Computed values

Q: What does r2SCAN+rVV10 give for CsCl-type iron monoaluminide?
A: The cell volume per atom is 11.5 Å³ per atom.
In experiments on it, the volume is 12.32 Å³/atom (diffraction).

Task: estimate the PET-OMat-S (machine-learned potential) result for Mo₃WN₄ (P-6m2, no. 187).
Answer: cell volume per atom 10.2 Å³ per atom

Q: What does r²SCAN give for RuRhPtAl₃ (Amm2, no. 38) ((001) biaxial strain, ε∥ = +3%, ε⊥ = 0)?
A: The ⟨dNN⟩ is 2.612 angstrom, the shortest center-to-vertex distance in the Rh coordination polyhedron is 2.606 angstrom and the longest Rh–X distance (X = first-shell neighbor) is 3.177 angstrom.

Task: estimate the rVV10 result for PtSeS (P3m1, no. 156).
Answer: cell volume per atom 20.3 Å³ per atom

Task: estimate the MACE-MPA-0 (machine-learned potential) result for Li₂Mg₂AlGaO₆ (C2, no. 5).
Answer: incompressibility 147 GPa

Task: estimate the r2SCAN+D3(BJ) result for silicon monophosphide (R3m, no. 160).
Answer: volumetric mass density 2.421 g/cm^3, ⟨dNN⟩ 2.254 angstrom, unit cell dimension a 3.504 angstrom, unit-cell parameter c 22.86 angstrom and closest interatomic contact involving silicon 2.254 angstrom
When SiP (Cmc21) is measured, the density is 2.4 g/cm³ (powder).

Task: estimate the HSE06 result for Cd₂SnSiAs₄ (I-42m, no. 121) (uniaxially strained by +3.6% along [100], zero transverse strain).
Answer: ΔE vs. the undeformed cell 8.573 meV/atom and stress along the uniaxial loading direction (positive for tension) 2.884 GPa

Q: What does HSE06 give for Ge₁₁Si₅ (P3m1, no. 156) (remark: doubtful: it includes the strain energy of another functional's geometry)?
A: The formation energy from the elements is 0.02 eV/atom.

Q: What does PET-OMat-S (machine-learned potential) give for CaNiSn (P4/nmm, no. 129)?
A: The cell volume per atom is 22.7 Å³ per atom.

Task: estimate the r²SCAN result for Sc₂Ni₂GeSi (P-6m2, no. 187).
Answer: lowest optical-branch frequency at the BZ center (negative for an imaginary mode) -90.97 cm-1

Task: estimate the r²SCAN result for CoPdAgIn (Pmmm, no. 47) ([001]–[010] shear strain: +3%).
Answer: ⟨dNN⟩ 2.784 angstrom, shortest center-to-vertex distance in the Ag coordination polyhedron 2.784 angstrom and longest Ag–X distance (X = first-shell neighbor) 2.920 angstrom

Q: What does LDA give for Mg3HgTe4 (P-43m)?
A: The ne − no is 0.000.

Task: estimate the vdW-DF-cx result for CsNaH₂I₄ (I422, no. 97).
Answer: reciprocal of the direction-averaged inverse hole effective mass 0.759 m0

Task: estimate the HSE06 result for zircon-type lutetium vanadate (I4₁/amd, no. 141) (uniaxially strained by +2% along [110], zero transverse strain).
Answer: calculated smallest valence-to-conduction band gap at the same k-point 4.476 eV
In the lab, unstrained LuVO4 (I41/amd) shows a band gap of 3.76 eV (optical absorption).

Q: What does PET-OMat-S (machine-learned potential) give for ZnAlPTe (R3m, no. 160)?
A: The formation energy from the elements is -0.46 eV/atom.

Task: estimate the PET-OMat-S (machine-learned potential) result for ScGaAl₂N₄ (P3m1, no. 156) (-0.5% uniaxial deformation along [0001]).
Answer: ΔE vs. the undeformed cell 0.243 meV/atom and stress along the uniaxial loading direction (positive for tension) -1.250 GPa

Task: estimate the r2SCAN+SOC result for ZrVAl₂ (P4/mmm, no. 123).
Answer: electronic DOS in a window of about ±0.2 eV centered on the Fermi energy 0.616 states/eV per atom

Task: estimate the PBEsol result for Ba2ZrS2Se2 (I4/mmm) (remark: doubtful: the gap is so narrow that the bands may be inverted).
Answer: reciprocal of the direction-averaged inverse hole effective mass 0.511 m0

Q: What does r²SCAN give for In₂SiO₅ (Cmcm, no. 63)?
A: The reciprocal of the direction-averaged inverse hole effective mass is 1.672 m0.

Q: What does LDA give for V₄WOs (Cmmm, no. 65)?
A: The electronic DOS in a window of about ±0.2 eV centered on the Fermi energy is 0.485 states/eV per atom.

Task: estimate the PBEsol on HSE06 bands + SOC result for aluminium nitride ([1-100]–[11-20] shear strain: +4.5%).
Answer: isotropic average of the electron mobility at room temperature 845.6 cm²/(V s) and hole mobility μh at room temperature (averaged over directions) 57.99 cm²/(V s)
In the lab, unstrained AlN (P63mc) shows an electron mobility of 426 cm²/(V s). In the lab, unstrained AlN (wurtzite, P63mc) shows a hole mobility of 14 cm²/(V s) (highest value).

Task: estimate the rVV10 result for HfZrSe₁₀ (Amm2, no. 38).
Answer: formation energy from the elements -0.63 eV/atom

Task: estimate the PBEsol result for Nb₃Se (Pm-3n, no. 223).
Answer: max. Γ phonon freq. (computed cell) 285.6 cm-1, Voigt-Reuss-Hill Poisson ratio ν_VRH 0.304, longitudinal wave speed cL in a polycrystal 5.608 km/s, transverse acoustic velocity vT in polycrystalline form 2.974 km/s and Debye temperature from elastic constants 388.3 K

Task: estimate the PBEsol result for BeGaAlSe₄ (I-4, no. 82) (-1.6% (001) biaxial strain) (remark: without LO-TO splitting).
Answer: highest optical phonon frequency at Γ 492 cm-1

Task: estimate the PET-OMAD-S (machine-learned potential) result for YHfB₄ (P6/mmm, no. 191) ((2,2) superlattice).
Answer: formation energy from the elements -0.84 eV/atom

Q: What does HISS give for YSc₄InN₆ (Pmmm, no. 47)?
A: The calculated smallest valence-to-conduction band gap at the same k-point is 2.075 eV.

Task: estimate the r²SCAN result for Zr₅Ga (P4/mmm, no. 123).
Answer: volumetric mass density 6.636 g/cm^3, ⟨dNN⟩ 3.061 angstrom, unit cell dimension a 3.234 angstrom, unit-cell parameter c 12.58 angstrom and average distance from the Ga site to its 12 nearest neighbors 3.030 angstrom

Q: What does PBEsol give for HfTiMnPd (P4mm)?
A: The lowest optical-branch frequency at the BZ center (negative for an imaginary mode) is 99.68 cm-1.

Task: estimate the AM05 result for MgCdSSe (P3m1) (+1% biaxial strain in the (0001) plane).
Answer: ΔE vs. the undeformed cell 1.330 meV/atom and average in-plane stress (tensile positive) 0.837 GPa

Q: What does PET-OMAD-S (machine-learned potential) give for Cd4S3Te (Cm) (-1.5% uniaxial strain along [100]) (remark: without LO-TO splitting)?
A: The highest optical phonon frequency at Γ is 281 cm-1.

Q: What does PBEsol+DMFT give for MnWB4 (Immm)?
A: The max. long-lived d moment (PM state) is 2.428 Bohr magnetons and the largest instantaneous d-shell magnetic moment is 2.901 Bohr magnetons.

Q: What does PBEsol give for Mg₆Zr₂NbPb₃ (C2/m, no. 12)?
A: The electronic DOS in a window of about ±0.4 eV centered on the Fermi energy is 0.551 states/eV per atom, the GH is 46.03 GPa, the Hill Young's modulus EH is 113.8 GPa, the Voigt-Reuss-Hill Poisson ratio ν_VRH is 0.237, the longitudinal wave speed cL in a polycrystal is 4.411 km/s and the transverse acoustic velocity vT in polycrystalline form is 2.591 km/s.